Calculated properties

EAM (force field) gives FeCo2Pd4 (R-3m) a volume per atom of 13.5 Å³/atom.
MACE-MPA-0 (machine-learned potential) gives TaGeSi (I4mm) a volume per atom of 15.5 Å³/atom.
LDA predicts that monoclinic Ni$_4$B$_3$ ((001) plane strained biaxially by -1%) has a volume per atom of 8.0 Å³/atom. When unstrained Ni4B3 (C2/c) is measured, the volume is 8.52 Å³/atom (diffraction).
PBE+D3 gives Ga4Al3As6P (I-4m2) a volume per atom of 23.0 Å³/atom.
LDA gives Ag4GeSe2S2 (P-421m) a volume per atom of 20.7 Å³/atom.
PET-OMat-S (machine-learned potential) predicts that SnSrHf$_2$O$_6$ (P4/mmm) (3 GPa) has a volume per atom of 13.9 Å³/atom.
PBEsol gives Heusler MnFe$_2$Si (uniaxial strain ε = -1% along [111]) a volume per atom of 10.5 Å³/atom. Measurements on unstrained MnFe2Si (Fm-3m) find a volume of 10.92 Å³/atom (diffraction).
AM05 gives cubic perovskite SrNbO$_3$ a volume per atom of 13.0 Å³/atom. As measured, SrNbO3 (Pnma) has a volume of 13.07 Å³/atom (diffraction).
MACE-MPA-0 (machine-learned potential) predicts that NiAg$_{11}$Sn$_3$Sb (Pm) has a volume per atom of 19.0 Å³/atom.
PBE predicts that HfSi$_2$O$_6$ (C2) has a volume per atom of 16.2 Å³/atom.
GFN1-xTB (tight binding) gives Ir11Ni (P-6m2) a volume per atom of 15.2 Å³/atom.
PET-OMat-S (machine-learned potential) predicts that In$_3$AsSb$_2$ (P3m1) has a volume per atom of 34.2 Å³/atom.